Simulation summary

Q: What does DFT (PBEsol) give for InSc6YN8 (space group C2/m, monoclinic) (ε_biax = +3% in the (001) plane)?
A: The volume is 12 Å³ per atom.

Q: What does PET-OMat-S (machine-learned potential) give for ScNa3F6 (space group P21/c, monoclinic) (ε_biax = +1% in the (001) plane)?
A: The energy relative to the unstrained cell is 0.702 meV/atom and the mean in-plane stress, positive in tension is 0.815 GPa.

Task: estimate the DFT-LDA result for wurtzite CuCl (space group P63mc) (+3% biaxial strain in the (0001) plane) (remark: without LO-TO splitting).
Answer: highest zone-center phonon 275 cm⁻¹
In experiments on unstrained CuCl (F-43m), the highest zone-centre phonon is 166 cm⁻¹ (4.2 K, inelastic neutron scattering).

Task: estimate the r2SCAN meta-GGA result for WNb2Zr2C5 (space group R-3m, rhombohedral).
Answer: density of states within about 0.2 eV of the Fermi level 0.303 states/eV per atom

Task: estimate the DFT (PBEsol) result for ScTlTe2 (space group R-3m, rhombohedral) (remark: without LO-TO splitting).
Answer: highest zone-center phonon 236 cm⁻¹

Q: What does PBE+D3 give for InCuS2 (space group R3m, rhombohedral)?
A: The energy relative to the I-42d structure is 85.54 meV/atom.

Task: estimate the DFT (PBE) result for 3C-SiC (under an applied pressure of 5 GPa) (remark: without LO-TO splitting).
Answer: highest zone-center phonon 797 cm⁻¹
In the lab, SiC (3C (zinc blende), F-43m) at ambient pressure shows a highest zone-centre phonon of 797.5 cm⁻¹ (292 K, FTIR reflectance).

Task: estimate the HSE06@PBE result for willemite-II Si3N4 (under an applied pressure of 15 GPa).
Answer: calculated band gap 5.7 eV
Measurements on Si3N4 (amorphous) at ambient pressure find a band gap of 5.0 eV (stoichiometric).

Q: What does DFT (PBE) give for In2Ti3Zr3C2 (space group P-4m2, tetragonal) (ε_biax = +1.5% in the (001) plane)?
A: The strain normal to the (001) plane is -0.755 %.

Q: What does r2SCAN meta-GGA give for GaInNSb (space group R3m, rhombohedral) (uniaxial [0001] strain of -2.4%) (remark: doubtful)?
A: The mean Fermi velocity is 5.022 10⁵ m/s.

Q: What does PBE+D3(BJ) give for SnTiS2Se2 (space group P2/m, monoclinic) (ε_biax = -1% in the (100) plane)?
A: The volume is 22 Å³ per atom.

Task: estimate the PET-MAD-S 1.6 (machine-learned potential) result for TaLaP2Cl2 (space group R-3m, rhombohedral) (under an applied pressure of 6 GPa).
Answer: volume 21 Å³ per atom

Q: What does DFT (PBEsol) give for PdLi2O2 (space group Immm, orthorhombic) (uniaxial [010] strain of -2.25%)?
A: The longest distance from Li to its first shell of neighbours is 2.047 Å and the mean transverse strain is 0.450 %.

Task: estimate the DFT-LDA result for NbTa2HfC4 (space group Cmmm, orthorhombic) (uniaxial [100] strain of +3%).
Answer: density of states within about 0.2 eV of the Fermi level 0.308 states/eV per atom

Q: What does DFT (PBEsol) give for MoNaSO (space group R3m, rhombohedral)?
A: The bulk modulus is 102 GPa.

Q: What does DFT (PBEsol) give for MoNbAg2Al4 (space group Pmm2) (-0.8% biaxial strain in the (100) plane)?
A: The volume is 16 Å³ per atom.

Task: estimate the MACE-MPA-0 (machine-learned potential) result for SnGeO4 (space group Cmmm, orthorhombic).
Answer: lowest optical phonon at the zone centre (negative if imaginary) 123.2 cm⁻¹

Q: What does DFT (PBEsol) give for PtCoNi6 (space group P4/mmm)?
A: The magnetic moment is 0.7 μB per atom.

Q: What does r2SCAN meta-GGA give for Zn2Hg2SSe3 (space group Pm, monoclinic)?
A: The electron effective mass is 0.05 electron masses.

Task: estimate the AM05 result for TiSnSr2O6 (space group Fm-3m, cubic).
Answer: calculated band gap 3.1 eV

Q: What does MACE-MPA-0 (machine-learned potential) give for ZnHgMg2O4 (space group P4/mmm, tetragonal)?
A: The formation energy is -1.7 eV per atom.

Q: What does MACE-MPA-0 (machine-learned potential) give for Ge3SiO8 (space group R-3, rhombohedral) (uniaxial [1-100] strain of +0.8%)?
A: The energy relative to the unstrained cell is 0.667 meV/atom and the uniaxial stress, positive in tension is 3.077 GPa.

Q: What does SevenNet-0 (machine-learned potential) give for HfFe2V (space group Fm-3m, cubic)?
A: The lowest optical phonon at the zone centre (negative if imaginary) is 150.9 cm⁻¹.

Task: estimate the Stillinger-Weber (force field) result for Zn2Cd4SSe5 (space group P3m1, trigonal) (ε_biax = -0.5% in the (0001) plane).
Answer: volume 25 Å³ per atom